Calculations on ZrSn5Ga2O2 (Amm2) with r²SCAN+D3(BJ)-ATM yield a formation energy per atom of -0.5 eV per atom. With DFT (PBEsol), we obtain for Rb2CaSe2O8 (No. 166) ((0001)-plane biaxial strain: -2.25%) a strain energy of 5.254 meV/atom and a mean in-plane stress σ_∥ (positive = tensile) of -2.253 GPa. With DFT (PBEsol), we obtain for MnFe4Co15 (No. 123) a DOS near E_F (about ±0.4 eV) of 1.412 states/eV per atom, a spin polarization P close to the Fermi level of -7.90 % and a maximum atom-resolved spin moment of 2.475 Bohr magnetons. With r2SCAN meta-GGA, we obtain for PbSnS2 (No. 38) ((001)-plane biaxial strain: +1%) a directional harmonic mean hole mass ⟨1/m_h*⟩⁻¹ of 0.221 mₑ. Calculations on C28H30O2S2 (No. 2) (under 4 GPa pressure) with HSE06+D3 yield a volume per atom of 8 Å³ per atom. In experiments on C28H30O2S2 (P-1) at ambient pressure, the volume is 9.95 Å³/atom (293 K, diffraction). Calculations on MnPtPdNi (P2/m) with r2SCAN meta-GGA yield a DOS near E_F (about ±0.2 eV) of 0.588 states/eV per atom, an avg. Fermi velocity v_F of 4.898 10⁵ m/s, a spin polarization P close to the Fermi level of -44.23 % and a maximum atom-resolved spin moment of 4.031 Bohr magnetons. Calculations on C3H3BrN2O3 (No. 11) ((100)-plane biaxial strain: -0.5%) with r²SCAN+D3(BJ) (remark: doubtful) yield a directional harmonic mean hole mass ⟨1/m_h*⟩⁻¹ of 2.827 mₑ. With HSE06 hybrid DFT, we obtain for Mg3Al2O6 (No. 160) a calculated direct band gap of 5.471 eV. With vdW-DF, we obtain for ordered AlTe0.5Se0.5 (No. 156) a volume per atom of 31 Å³ per atom. Calculations on TiMoNiRu5 (No. 25) with r2SCAN meta-GGA yield a DOS near E_F (about ±0.2 eV) of 0.845 states/eV per atom. With HSE06 hybrid DFT, we obtain for Fe3PbTe2 (No. 194) (remark: doubtful: it includes the strain energy of another functional's geometry) a formation energy per atom of 0.1 eV per atom. Calculations on MgY2SnO6 (No. 187) (constrained to the MgSc2SnO6 lattice) with SG4 yield a calculated energy band gap of 1.0 eV. With DFT (PBEsol), we obtain for TaNiPt (No. 12) (under 4.5 GPa pressure) a DOS near E_F (about ±0.4 eV) of 0.513 states/eV per atom. Calculations on Sc2MoS (No. 166) with DFT-LDA yield a volume per atom of 17 Å³ per atom. With r2SCAN meta-GGA, we obtain for Mg6Te5Se (No. 12) (+3.6% shear deformation between [001] and [010]) a calculated direct band gap of 1.103 eV. With r2SCAN meta-GGA, we obtain for CuGeP2 (No. 25) a D_calc of 4.456 g/cc and an average nearest-neighbour interatomic distance of 2.278 Å. Calculations on W6AgSe8 (No. 148) with DFT (PBEsol) yield an elastic stiffness constant C33 of 201.8 GPa, an elastic stiffness constant C44 of 33.55 GPa, a Poisson's ratio (Hill) of 0.332, a longitudinal sound velocity v_l (polycrystalline) of 3.302 km s⁻¹, a transverse sound velocity v_t of the polycrystalline aggregate of 1.658 km s⁻¹ and a Θ_D (elastic) of 204.5 K. With LAK, we obtain for Sr2AuO2I (No. 166) (remark: doubtful: it includes the strain energy of another functional's geometry) a formation energy per atom of -2.2 eV per atom. With PET-OMat-S (machine-learned potential), we obtain for UPd2Sn3 (No. 191) (remark: not the ground state) an elastic stiffness constant C44 of 16.44 GPa, a Poisson's ratio (Hill) of 0.377, a longitudinal sound velocity v_l (polycrystalline) of 3.346 km s⁻¹, a transverse sound velocity v_t of the polycrystalline aggregate of 1.487 km s⁻¹ and a Θ_D (elastic) of 176.4 K. Calculations on Pb2Cd2HgSe5 (No. 8) with DFT (PBEsol) yield a volume per atom of 32 Å³ per atom. With DFT (PBEsol), we obtain for Sc2NAs (No. 166) an elastic stiffness constant C13 of 120.3 GPa, an elastic stiffness constant C33 of 208.9 GPa, an elastic stiffness constant C44 of 92.63 GPa, a Poisson's ratio (Hill) of 0.330, a longitudinal sound velocity v_l (polycrystalline) of 6.470 km s⁻¹ and a transverse sound velocity v_t of the polycrystalline aggregate of 3.258 km s⁻¹. With DFT (PBEsol), we obtain for Fe5PdNi6 (No. 65) (under uniaxial strain of -3% in the [100] direction) a unit cell dimension a of 3.426 Å, a cell length b of 10.80 Å, a c-axis lattice parameter of 7.174 Å, a D_calc of 9.226 g/cc, an average nearest-neighbour interatomic distance of 2.451 Å and a shortest Ni nearest-neighbour distance of 2.422 Å. With MACE-MPA-0 (machine-learned potential), we obtain for Ca3In (No. 63) a volume per atom of 36 Å³ per atom. Calculations on ScB4N5 (No. 44) with r2SCAN meta-GGA yield a D_calc of 3.640 g/cc, an average nearest-neighbour interatomic distance of 1.622 Å, a unit cell dimension a of 2.673 Å, a cell length b of 14.79 Å, a c-axis lattice parameter of 3.651 Å and an average distance from the Sc site to its 4 nearest neighbors of 2.064 Å.